Melting point, by material and method

chalcopyrite ZnSiP2: calculated: PBEsol 1347 K | experiment: 1640 K; 1370 °C, or 1643 K; 1360 °C, or 1633 K (or peritectic or liquidus temperature)
B2 PdIn: calculated: PET-MAD corrected by r2SCAN, by thermodynamic integration, by a potential corrected by DFT 1157 K; PBEsol 1235 K; r2SCAN 1159 K | experiment: 1558 K
fcc Ir: calculated: PBEsol 2579 K; r2SCAN 2334 K | experiment: 2713 K (Pirani technique); 2454 °C, or 2727 K (fcc)
Zr2Al3 (Fdd2): calculated: PET-MAD corrected by r2SCAN, by thermodynamic integration 1952 K | experiment: 1595 °C, or 1868 K (incongruent)